DFT results

When tetragonal Ge (I4/mmm) is calculated with r²SCAN, the mean atomic volume is 18.7 Å³/atom. As measured, Ge (Fd-3m) has a volume of 22.64 Å³/atom (298 K, diffraction).

When CaAuF5 (P-1) is calculated with GGA-PBEsol, the lowest zone-centre optic mode frequency (negative when imaginary) is 65.95 cm⁻¹, the direction-averaged optical dielectric constant is 2.320 and the directionally averaged long-wavelength refractive index is 1.523.

When CaRh2GaGe (I4mm) is calculated with PET-OMat-S (machine-learned potential), the enthalpy of formation is -0.75 eV/atom.

We ran PET-OMat-S+D3(BJ) (machine-learned potential) on trigonal InGa5N6 (P3m1) and found that its mean atomic volume is 12.2 Å³/atom.

When monoclinic ZrO2 (P21/c) is calculated with PET-OMAD-S (machine-learned potential), the Tr(κL)/3 at 300 K is 9.057 W m-1 K-1 and the isotropic average of the lattice thermal conductivity tensor at 300 K in the absence of isotopic disorder is 9.146 W m-1 K-1. In the lab, it shows a thermal conductivity of 7.1 W/(m K) (monoclinic, ceramic, 298 K).

We ran PET-OMat-S (machine-learned potential) on tetragonal Hf2GaSb3 (P-4m2) and found that its mean atomic volume is 22.4 Å³/atom.

When MgCd2HgSeTe3 (Cm) is calculated with GGA-PBEsol, the bulk modulus B0 is 41 GPa.

We ran PBE0-1/3 on kesterite Cu2ZnGeS4 (under biaxial strain of +3% in the (110) plane, other dimensions fixed) and found that its calculated minimum direct band gap is 3.179 eV. Experiment gives unstrained Cu2ZnGeS4 (I-4) a band gap of 2.25 eV (single crystal, spectroscopic ellipsometry at room temperature).

We ran r²SCAN on HfZrMoCo (P4mm) (on the lattice of HfZrMoRh) and found that its DOS near EF (about ±0.2 eV) is 0.874 states/eV per atom, its mean carrier speed at the Fermi energy is 3.817 10⁵ m/s, its spin polarisation in the vicinity of the Fermi level is -4.65 % and its maximum local spin moment is 1.328 μ_B.

When tetragonal SrRu2BGe2 (P4/mmm) is calculated with GGA-PBEsol, the lowest zone-centre optic mode frequency (negative when imaginary) is 92.85 cm⁻¹, the phonon contribution to the basal-plane electrical resistivity at 300 K is 42.59 μΩ-cm, the ρc (phonon-limited, 300 K) is 32.56 μΩ-cm, the electron-phonon coupling constant λ is 0.500 and the 300 K electron mean free path is 5.441 nm.

We ran r²SCAN+rVV10 on monoclinic ordered InTe0.25Se0.5S0.25 (Cm) and found that its calculated energy gap is 0.81 eV.

When BaSrCaTeO6 (Cm) is calculated with GGA-PBEsol, the lowest zone-centre optic mode frequency (negative when imaginary) is 37.47 cm⁻¹, the direction-averaged optical dielectric constant is 3.908 and the directionally averaged long-wavelength refractive index is 1.977.